Calculated properties

formula & space group & case & functional & remark & calculated band gap [eV] & observed \\
\hline
Ti2Cd & I4/mmm & -0.8% biaxial strain in the (001) plane & vdW-DF-C09 & - & 0.00 & - \\
quicklime & - & - & GW (G₀W₀@PBE) & - & 5.80 & band gap = 7.09 eV (rock-salt) \\
B1 strontium telluride & - & -1.2% isotropic strain within the (110) plane & PBE0@PBE & - & 2.97 & unstrained SrTe (Fm-3m): smallest direct gap = 3.6 eV (optical spectroscopy) \\
rhombohedral NaNCO & R3m, rhombohedral & under an applied pressure of 7.5 GPa & PW91 & - & 4.69 & - \\
hexagonal NbTaRuC & P-6m2, hexagonal & - & BLYP & - & 0.00 & - \\
cubic lithium bismuthide & - & - & B3LYP & - & 1.41 & band gap = 0.7 eV (thermal gap) \\
NaCl-type potassium hydride & - & - & DFT-LDA & - & 3.03 & - \\
NaCl-type cesium iodide & - & - & r2SCAN meta-GGA & - & 4.46 & CsI (Pm-3m): band gap = 6.0 eV \\
MgO & Fm-3m & - & DFT (PBEsol) & - & 4.67 & band gap = 7.83 eV (rock salt) \\
Ga2CS & P63/mmc & - & LDA (VWN) & - & 0.00 & - \\
c-boron nitride & - & -2% isotropic strain within the (001) plane & HSE06@PBE & - & 5.63 & unstrained BN (zincblende, F-43m): band gap = 6.4 eV (300 K, indirect) \\
tetragonal Sc$_{3}$AlN$_{4}$ & I4/mmm, tetragonal & +1% isotropic strain within the (001) plane & optB88-vdW & - & 0.39 & - \\
V2AlC MAX phase & P63/mmc & - & DFT (PBEsol) & - & 0.00 & band gap = 0 eV (MAX phase, a metal, no gap) \\
gallium(III) arsenide & - & under an applied pressure of 4 GPa & HSE06@PBE & - & 1.72 & GaAs (zincblende, F-43m) at ambient pressure: band gap = 1.42 eV (300 K, spectroscopic ellipsometry) \\
rock-salt sodium bromide & - & - & HSEsol & - & 5.30 & band gap = 7.7 eV (single crystal) \\
2H-SnS2 & P-3m1 & -2.25% uniaxial strain along [1-100], other dimensions held & GW (G₀W₀@PBE) & doubtful: the step to a band edge, which was taken from another method's bands, may not hold here & 1.87 & unstrained SnS2 (P-3m1): band gap = 2.31 eV \\
hexagonal lithium borocarbide & P6$_{3}$/mmc, hexagonal & under an applied pressure of 12 GPa & HSE06@PBE & - & 1.57 & - \\
LiF & Fm-3m & +3% uniaxial strain along [001] & GW (G₀W₀@PBEsol) & - & 13.33 & unstrained LiF (Fm-3m): band gap = 13.7 eV (single crystal, optical absorption) \\
rhombohedral thallium bismuth sulfide & R-3m, rhombohedral & - & HSE06 hybrid DFT & - & 0.67 & band gap = 0.4 eV \\
cubic strontium fluoride & Fm-3m, cubic & -2.4% biaxial strain in (001), no Poisson relaxation & DFT (PBEsol) & - & 7.05 & - \\
rock-salt barium monoxide & Fm-3m, cubic & - & PBE+D3 & - & 2.07 & band gap = 3.98 eV (NaCl structure, 2 K, direct, at X) \\
cubic Zr$_{3}$NbN$_{4}$ & Pm-3m, cubic & using the Ti$_{3}$NbN$_{4}$ cell parameters & DFT (PBE) & - & 0.00 & - \\
rock-salt silver(I) chloride & Fm-3m, cubic & - & WC & - & 0.71 & band gap = 3.2 eV (rock-salt, 300 K, indirect) \\
rhombohedral zinc metasilicate & R-3c, rhombohedral & - & GW (G₀W₀@PBEsol) & - & 4.59 & - \\